DFT results

- CsRbAuBi in Ama2, No. 40: LDA electron effective mass 0.20 m0
- ordered Zr0.75Ti0.25S2 in R-3m, No. 166: r2SCANh computed lowest direct bandgap 1.341 eV
- ordered Cs0.5Rb0.5CaSb in P4mm, No. 99: r2SCAN E_f -1.01 eV/atom
- VCl2 in C2/m, No. 12: HSE06+D3(BJ) maximum local spin moment 2.596 Bohr magnetons
- Li2GaScO4 in I-4, No. 82, on the lattice of Li2GaAlO4: HSEsol (remark: without LO-TO splitting) highest Γ-point phonon frequency 731 cm^-1
- In2SnTe3S2 in P1, No. 1: r2SCAN atomic volume 37.3 Å^3/atom
- ZrRuPdSi2 in I-4m2: PBEsol+DMFT computed E_gap 0.00 eV
- scheelite-type YVO4, -1% biaxial strain in the (100) plane: r2SCAN c-axis length 11.09 Å, density ρ 4.831 g/cc, mean distance to the closest neighbouring atom 1.825 Å, min. V–1NN distance 1.717 Å, longest center-to-vertex distance in the V coordination polyhedron 1.724 Å, ε_zz (z normal to the (100) plane) 0.985 %; vs measured: unstrained YVO4 (I41/a): a = 5.032, c = 11.233 Å (powder, synchrotron X-ray diffraction); unstrained YVO4 (I41/amd): density 4.22 g/cm³ (298 K)
- CaHfSb in P4/nmm: PBEsol bulk resistivity at room temperature 23.8 μΩ cm
- GeF4 in I-43m, at 6 GPa: vdW-DF-cx computed E_gap 4.38 eV
- AgCuAl2 in I4/mmm, No. 139: LDA average DOS within approximately ±0.2 eV of the Fermi level 0.378 states/eV per atom, average Fermi velocity 9.074 10⁵ m/s
- NaSe2F2 in C2/m, No. 12: r2SCAN wavenumber of the lowest-lying optical phonon at the Brillouin zone centre (negative if imaginary) -69.69 cm^-1
- ordered Sn0.2Ge0.8Se0.4Te0.6 in Cm, No. 8: r2SCAN atomic volume 27.4 Å^3/atom
- Al7P4Sb3 in R3, No. 146: PBEsol atomic volume 23.8 Å^3/atom
- TiMo2Pt2Al3 in P4mm: MACE-MPA-0 (machine-learned potential) wavenumber of the lowest-lying optical phonon at the Brillouin zone centre (negative if imaginary) 56.50 cm^-1
- Mn2Pb3Se2Te3 in R3m, No. 160: SevenNet-l3i5 (machine-learned potential) (remark: not the ground state) G_VRH 19.70 GPa, E_VRH 50.94 GPa, elastic stiffness c11 59.97 GPa, elastic stiffness c12 26.47 GPa, elastic stiffness c13 32.19 GPa, elastic stiffness c33 70.46 GPa
- NbTiZnIn in P4mm, No. 99: LDA atomic volume 16.3 Å^3/atom
- 27R-SiC: r2SCAN computed E_gap 2.39 eV; vs measured: SiC (6H, P63mc): band gap 3.02 eV (indirect)
- LiThNTe in R-3m, No. 166: PBEsol hole effective mass m_h* harmonically averaged over directions 0.581 m0, G_VRH 39.90 GPa, E_VRH 101.0 GPa, elastic stiffness c11 129.7 GPa, elastic stiffness c12 57.62 GPa
- Rb2CaCl2Br2 in I4/mmm, No. 139: PBEsol bulk modulus 19 GPa
- SbGa3P2As2 in P3m1, No. 156, at 4 GPa: HSE06 average DOS within approximately ±0.2 eV of the Fermi level 0.165 states/eV per atom
- 3R-ZnIn2S4, +0.5% biaxial strain in the (0001) plane: HSE06+D3 computed E_gap 1.25 eV; vs measured: unstrained ZnIn2S4 (R3m): band gap 2.86 eV (single crystal, optical absorption at room temperature)
- AgSnGaF6 in P3, No. 143, -1.5% biaxial strain in the (0001) plane: HSE06 computed E_gap 4.98 eV
- ordered Sr0.5Ca0.5Ag in P4/mmm, No. 123: r2SCAN atomic volume 27.3 Å^3/atom